ordered In0.8Ga0.2N (space group R-3m) | GGA-PBE | calculated band gap: 0.00 eV [measured: In0.8Ga0.2N (alloy, P63mc): band gap = 0.98 eV (film, 10 K, photoluminescence)]
SnPt3Se8 (space group C2/m), biaxial ε∥ = -1%, (100) plane | PBE+D3(BJ) | longest Se bond length in the first coordination shell: 2.704 Å | lattice strain perpendicular to the (100) planes: 1.752 %
Pd3Ni5Ge2Si2 (space group P3m1) | r²SCAN | V/N: 12.8 Å3/atom
LaNiAsO (space group P4/nmm), pressurized to 4 GPa | PET-OMat-S (machine-learned potential) | V/N: 16.9 Å3/atom
BaPtSi3 (space group I4mm) | r²SCAN (remark: without LO-TO splitting) | highest optical phonon frequency at Γ: 349 1/cm
alpha-FeSO4, +2.4% [100] uniaxial strain | GGA-PBE (remark: doubtful) | length of lattice vector c: 6.585 Å | mean transverse strain ε_trans: -1.385 %
ordered Hg0.8Zn0.2Te (space group I-4m2), biaxial ε∥ = +0.75%, (110) plane | AM05 | E(ε) − E(0): 0.474 meV atom⁻¹ | ⟨σ∥⟩ (tension positive): 0.281 GPa
CaBe2Ge2 (space group P4/nmm) | SCAN | electronic density of states near the Fermi level (within about 0.2 eV): 0.131 states/eV per atom
SnGe2Te3 (space group Cm) | DFT-LDA | V/N: 27.7 Å3/atom
HfTiO4 (space group Pmmn), at 8 GPa | optB88-vdW | hole eff. mass (directional harmonic avg.): 1.105 m_0
CsCl-type TiCu, initial space group P4/mmm | SevenNet-0 (machine-learned potential) | E_form: -0.09 eV atom⁻¹ [measured: TiCu (P4/nmm): formation enthalpy = -22.25 kJ/mol (calorimetry)]
TeMoO6 (space group I4/m) | PET-MAD-S 1.6 (machine-learned potential) | V/N: 13.0 Å3/atom
alpha-GeTe, biaxial ε∥ = +3%, (0001) plane | GGA-PBEsol (remark: without LO-TO splitting) | highest optical phonon frequency at Γ: 102 1/cm [measured: unstrained GeTe (rhombohedral ferroelectric, R3m): highest zone-centre phonon = 127 cm⁻¹ (Raman scattering)]
wurtzite AlN, +1% [0001] uniaxial strain | PET-OMat-S (machine-learned potential) | lowest optical phonon frequency at Γ (imaginary shown as negative): 233.6 1/cm
ordered Cd0.5Zn0.5Se (space group R3m), constrained to the MgZnSe2 lattice | GGA-PBEsol (remark: without LO-TO splitting) | highest optical phonon frequency at Γ: 226 1/cm
ordered In0.25Ga0.75As0.5Sb0.5 (space group P3m1), biaxial ε∥ = +0.8%, (0001) plane | HSEsol | calculated band gap: 0.00 eV
ω-Ta (space group P6/mmm) | rVV10 | lowest optical phonon frequency at Γ (imaginary shown as negative): -102.6 1/cm
HCdOCl (space group P6_3mc), +2.4% [11-20] uniaxial strain | PBE0@PBE | calculated band gap: 4.56 eV
ordered Sr0.5Ba0.5ZrO3 (space group P4/mmm) | PBE0@PBE | calculated minimum direct band gap: 6.126 eV
MgHg3S2Se2 (space group Cm) | mBJ | calculated minimum direct band gap: 0.992 eV
YAlPAs (space group R3m) | PET-OMAD-S (machine-learned potential) (remark: doubtful: the cell is unstable against strain in DFT) | C11: 82.30 GPa | C12: 42.01 GPa | C13: 42.18 GPa | C33: 121.4 GPa | C44: 0.00 GPa
ordered W0.5Mo0.5Co3 (space group P-6m2), +2% [0001] uniaxial strain | GGA-PBE | electronic density of states near the Fermi level (within about 0.2 eV): 0.757 states/eV per atom | spin polarization P close to the Fermi level: -7.03 % | maximum site-projected spin moment: 0.404 μB | E(ε) − E(0): 6.078 meV atom⁻¹ | σ (uniaxial, tension positive): 8.343 GPa
HfGeO4 (space group Cmmm), under biaxial strain of -2.4% in the (010) plane, other dimensions fixed | r²SCAN | calculated band gap: 2.56 eV
epsilon-MoO3 | HSE06@PBE | calculated band gap: 3.34 eV [measured: MoO3 (α, orthorhombic): band gap = 3.0 eV (bulk, approximate value)]
Pd2NiCd (space group Pmm2), antiferromagnetic order between adjacent (010) planes | GGA-PBE | maximum site-projected spin moment: 0.128 μB
FeVO4 (space group F222) | GGA-PBE | V/N: 11.1 Å3/atom [measured: FeVO4 (Cmcm): volume = 11.86 Å³/atom (diffraction)]
ordered Ge0.25Si0.75 (space group P2/m), biaxial ε∥ = +2.4%, (001) plane | GFN1-xTB (tight binding) (remark: without LO-TO splitting) | highest optical phonon frequency at Γ: 425 1/cm [measured: Ge0.25Si0.75 (diamond-type random alloy, Fd-3m): highest zone-centre phonon = 502 cm⁻¹ (film, 300 K, Raman scattering)]
WC-type TaC | GGA-PBE | electronic density of states near the Fermi level (within about 0.2 eV): 0.837 states/eV per atom | Fermi-surface average of vF: 3.632 10⁵ m/s
Sr2NbRuO6 (space group I4/m) | r2SCAN+rVV10 | calculated band gap: 0.00 eV
Sn4GeSi7 (space group Pm) | PET-OMAD-S (machine-learned potential) | B0: 64 GPa
BaSnF4 (space group P4/nmm), -2.4% biaxial strain in the (001) plane, other dimensions held | PBE+D3(BJ) | hole eff. mass (directional harmonic avg.): 2.133 m_0 | ⟨σ∥⟩ (tension positive): -2.556 GPa
SnSi2O6 (space group C2) | GGA-PBE | V/N: 14.9 Å3/atom